First-principles data

At the WC level, trigonal MgSnBr6 (space group P312) shows a formation energy from the elements of -1.02 eV per atom. According to hybrid DFT (HSE06), BaSrRu2O6 (space group Imm2) (+1.5% uniaxial strain along [001], other dimensions held) has a largest on-site spin moment of 1.419 μB. According to PET-OMat-S (machine-learned potential), orthorhombic Rh2NiCuAl4 (space group Amm2) has a wavenumber of the lowest-lying optical phonon at the Brillouin zone centre (negative if imaginary) of 93.07 cm-1. According to DFT (r2SCAN), rhombohedral SrPbSSe (space group R3m) has a conduction-band effective mass of 0.26 mₑ. At the OFR2 level, orthorhombic SnMgSe2 (space group Pmc2_1) (keeping the PbMgSe2 lattice) shows a calculated band-gap energy of 1.54 eV. According to hybrid DFT (HSE06), trigonal PtSn4 (space group P3_121) has a formation energy from the elements of -0.25 eV per atom. At the DFT (r2SCAN) level, ZrNH (space group P4222) shows a ΔE relative to the F-43m configuration of 244.4 meV atom⁻¹. According to SevenNet-l3i5 (machine-learned potential), rhombohedral Ag3Cu2NiBi2 (space group R3m) has a formation energy from the elements of 0.16 eV per atom. At the PET-OMat-S (machine-learned potential) level, monoclinic FeCo3Pt (space group P2_1/m) ((001) biaxial strain, ε = +1.5%) shows a strain energy per atom of 3.528 meV atom⁻¹ and an average in-plane stress (σxx + σyy)/2 (tensile > 0) of 3.030 GPa. At the DD-PBE0 level, monoclinic ScAg3As2O8 (space group C2/m) ((100) biaxial strain, ε = +2.4%) shows a calculated direct band gap of 3.332 eV. According to DFT (r2SCAN), hexagonal TaWIr6 (space group P-6m2) ((0001) biaxial strain, ε = -1%) has a lattice parameter along the a axis of 5.485 Å, a lattice parameter c of 4.452 Å, a D_calc of 21.73 g/cm^3, an average nearest-neighbor distance of 2.716 Å, a shortest center-to-vertex distance in the Ta coordination polyhedron of 2.742 Å and a longest Ta bond length in the first coordination shell of 2.748 Å. According to WC, Fe2Si (space group P-3m1) (+1.6% uniaxial strain along [0001]) has a mean density of states in a window of roughly ±0.2 eV centred on EF of 0.580 states/eV per atom, a spin polarisation in the vicinity of the Fermi level of 56.08 % and a largest on-site spin moment of 2.530 μB. According to DFT-PBEsol, chalcopyrite magnesium germanium diphosphide has an atomic volume of 21.9 Å^3/atom. At the SevenNet-0 (machine-learned potential) level, Y12TlSn3 (space group P4/mmm) shows an atomic volume of 28.7 Å^3/atom. At the optB88-vdW level, orthorhombic ordered InP0.375Sb0.625 (space group C222) shows a calculated band-gap energy of 0.00 eV. At the BLYP level, Mg3La3IrPd2 (space group P-62m) (remark: doubtful: it includes the strain energy of another functional's geometry) shows a formation energy from the elements of -0.78 eV per atom. At the hybrid DFT (HSE06) level, orthorhombic ordered CaCd0.5Zn0.5Se2 (space group Fmm2) shows a calculated band-gap energy of 2.56 eV. At the PBEsol+DMFT level, tetragonal ordered CoS0.25Te0.75 (space group P4mm) shows a max. long-lived d moment (PM state) of 0.328 μB, a largest instantaneous d-electron local moment of 1.488 μB and a quasiparticle mass enhancement 1/Z of 1.435. At the DFT (r2SCAN) level, monoclinic Te2SeSO8 (space group Cm) shows an atomic volume of 15.2 Å^3/atom. According to DFT (r2SCAN), rhombohedral MnBiO (space group R-3m) has a mean density of states in a window of roughly ±0.2 eV centred on EF of 0.420 states/eV per atom and a largest on-site spin moment of 4.162 μB. According to SCAN, tetragonal CuScOTe (space group P4/nmm) has a calculated direct band gap of 1.186 eV. At the DFT (r2SCAN) level, orthorhombic HfTa2VO8 (space group C222) (at 6 gigapascals) shows a mean density of states in a window of roughly ±0.4 eV centred on EF of 0.274 states/eV per atom, a spin polarisation in the vicinity of the Fermi level of 81.75 % and a largest on-site spin moment of 2.353 μB. At the BEEF-vdW level, Nb2Mo3Se10 (space group Cm) (at 3 GPa) (remark: doubtful: the average over energy may be far from the value at the Fermi level itself, and can even change the other way) shows a mean density of states in a window of roughly ±0.4 eV centred on EF of 0.298 states/eV per atom. At the HSE12s level, WMn2AlB4 (space group Pmmm) (remark: doubtful; without LO-TO splitting) shows an ω_max(Γ) of 867 cm-1. According to DFT-PBEsol, rhombohedral MoAsF6 (space group R-3) has a formation energy from the elements of -2.04 eV per atom. At the DFT (LDA) level, carbon dioxide-III shows a conduction-band effective mass of 1.34 mₑ. According to PBEsol+DMFT, tetragonal Sc5RhAu4 (space group P4/mmm) (keeping the Sc5RhPd4 lattice) has a max. long-lived d moment (PM state) of 0.045 μB, a largest instantaneous d-electron local moment of 1.177 μB and a quasiparticle mass enhancement 1/Z of 1.014. At the hybrid DFT (HSE06) level, rhombohedral KLiTlSb (space group R3m) shows a calculated direct band gap of 1.321 eV and a hole eff. mass (directional harmonic avg.) of 0.399 mₑ. According to r2SCAN+SOC, W3Pd2 (space group I4/mmm) has a mean density of states in a window of roughly ±0.2 eV centred on EF of 0.709 states/eV per atom. According to hybrid DFT (HSE06), tetragonal CsLi2I3 (space group P-4m2) (remark: doubtful) has a hole eff. mass (directional harmonic avg.) of 1.526 mₑ. At the PET-OMAD-S (machine-learned potential) level, orthorhombic KCNS (space group Pbcm) (uniaxial strain ∥ [100]: +3%) shows an atomic volume of 20.8 Å^3/atom. Measurements on unstrained KCNS (Pbcm) find a volume of 20.93 Å³/atom (diffraction). According to DFT-PBEsol, rhombohedral Fe3Ge2 (space group R-3m) (ferromagnetic alignment) has a lattice parameter along the a axis of 4.939 Å, a lattice parameter c of 18.38 Å, a D_calc of 8.028 g/cm^3 and an average nearest-neighbor distance of 2.436 Å.